Task: estimate the r2SCAN+rVV10 result for monoclinic YTiNbMo2O12 (Cm).
Answer: bulk modulus 63 GPa

Q: What does r²SCAN give for ZrCo3 (R-3m)?
A: The density is 8.33 g/cm³, the energy above competing phases is 49 meV/atom, the cohesive energy is 5.13 eV/atom and the states at Fermi level is 1.05 per eV per atom.

Q: What does r²SCAN give for the (0001) rhombohedral BaSrLaMnSiHF4 surface (R3m)?
A: The surface energy is 0.4 J/m2.

Q: What does r²SCAN give for the (112) tetragonal Ti4Mn2InSn surface (P-4m2)?
A: The surface energy is 1.4 J/m2.

Q: What does AFQMC on cohesion (against r2SCAN) give for rhombohedral CaAl2P2Te (R3m)?
A: The correction by AFQMC to the cohesive energy is 0.00 eV per atom.

Task: estimate the r²SCAN result for monoclinic ScHf5Nb2Mn11 (Pm).
Answer: energy of formation -0.1 eV/atom

When NaCdAs (Pnma) is measured, the volume is 22.71 Å³/atom (diffraction).
Q: What does GGA-PBEsol give for NaCdAs (P4/nmm) (compare: structure)?
A: The volume in PBEsol is 23.14 Å³ per atom and the formation energy in PBEsol is -0.353 eV per atom.

Q: What does r2SCAN+rVV10 give for orthorhombic ZnInTe (Amm2)?
A: The density is 6.21 g/cm³, the energy above competing phases is 19 meV/atom, the cohesive energy is 2.62 eV/atom and the states at Fermi level is 0.15 per eV per atom.

Task: estimate the r²SCAN result for triclinic BaSr5As3 (P-1).
Answer: energy of formation -1.1 eV/atom

Q: What does PBEsol+DMFT at 600 K give for ScV2O6 (Cm)?
A: The share of one kind of magnetic ion in the states at the poorer edge of the gap by DMFT is 21 %.

Task: estimate the r²SCAN result for tetragonal ordered In0.375Ga0.125Al0.5As (P-42m).
Answer: energy of formation -0.5 eV/atom

Task: estimate the the learned potential PET-MAD, at its own relaxed structure and not DFT's result for LaHfSbO5 (P21/c).
Answer: volume in a learned potential, at its own relaxed structure 15.49 Å³ per atom, formation energy in a learned potential, at its own relaxed structures -2.994 eV per atom and energy above rivals in a learned potential, at its own relaxed structures 102 meV per atom

Task: estimate the a test of r2SCAN+U's magnetic order (no splitting calculated) result for rhombohedral InVO3 (R3c) (remark: not an altermagnet).
Answer: mean altermagnetic splitting in HSE06 0.000 eV

Task: estimate the r2SCAN+U+rVV10 result for FeWO3F3 (R3).
Answer: volume 13 Å³/atom

Q: What does GGA-PBEsol give for tetragonal Cr6PdGa4 (P4/mmm)?
A: The volume is 13 Å³/atom.

Q: What does r²SCAN give for the (114) surface of Ta2MnB4 (Immm)?
A: The surface energy is 2.9 J/m2.

Q: What does r2SCAN+rVV10 give for cubic LiCuTe (F-43m)?
A: The energy of formation is -0.6 eV/atom.

Q: What does r2SCAN+rVV10 give for monoclinic TiMnAuP (Cm) (remark: the magnetic order is undecided)?
A: The net moment is 0.5 μB/atom.

Task: estimate the r²SCAN result for orthorhombic AgPdNbO4 (Ama2) (NSP calculation).
Answer: density 7.00 g/cm³, cohesive energy 5.16 eV/atom and states at Fermi level 0.064 per eV per atom

Task: estimate the r2SCAN+rVV10 result for CrZrSe3F (P21/m).
Answer: density 4.98 g/cm³, energy above competing phases 140 meV/atom and cohesive energy 4.77 eV/atom

Q: What does r2SCAN+U give for monoclinic AgFeF5 (C2/c)?
A: The density is 4.34 g/cm³ and the energy above competing phases is 19 meV/atom.

Q: What does r2SCAN+rVV10 give for orthorhombic IrTaO5 (Pnma)?
A: The energy of formation is -2.0 eV/atom.

Task: estimate the r²SCAN result for cubic ordered KGe0.5Si0.5 (P23).
Answer: volume 32 Å³/atom

Task: estimate the r2SCAN+rVV10 result for monoclinic BiRuTaO7 (C2).
Answer: volume 14 Å³/atom